DFT results

Within DFT (PBE), YFe₂ in P6₃/mmc is found to have a ΔHf of -0.05 eV per atom. Within an optimally tuned hybrid (PBE-based), cubic perovskite LiBaF₃ is found to have a tuned short-range Hartree–Fock exchange fraction of 42.6 % and a second central moment of the Wannier function used in the tuning procedure of 0.94 Å². NaAg4Mn2Cl12 in P2/m was studied in r²SCAN+U+rVV10, where its maximum on-site magnetic moment equals 4.44 μ_B, its magnetization equals 0.18 T, its absolute DOS spin polarization at EF equals 100 % and its energy by which FM order is favored over the best competing order equals 6 meV per magnetic atom. In the lab, MgSb2O6 (P42/mnm) shows a formation enthalpy of -1733 kJ/mol (at 298 K, from the Gibbs energy and entropy). Within r²SCAN+rVV10, MgSb₂O₆ in P3̄1m is found to have a ΔHf of -1.80 eV per atom. C₂SCl₄ in C2 was studied in r²SCAN+rVV10, where its net magnetic moment μ equals 0.00 Bohr magnetons per atom. Th₂Mn₃C₂As₂ in I4/mmm was studied in r2SCAN meta-GGA, where its maximum on-site magnetic moment equals 3.64 μ_B, its magnetization equals 0.00 T, its absolute DOS spin polarization at EF equals 0.0 % and its energy by which FM order is favored over the best competing order equals -136 meV per magnetic atom. Experimentally, NaTl2RhF6 (Fm-3m) has a density of 7 g/cm³ (elpasolite, powder). Within r2SCAN meta-GGA, NaTl₂RhF₆ in Fm3̄m is found to have a calculated density of 7.06 g/cm3, an E_compound − E_competing phases of -35 meV per atom and a cohesive energy Ec of 3.78 eV per atom. Within r2SCAN meta-GGA, Cs₂Te in P4₂/mnm is found to have a cell volume per atom of 73.4 Å³/atom.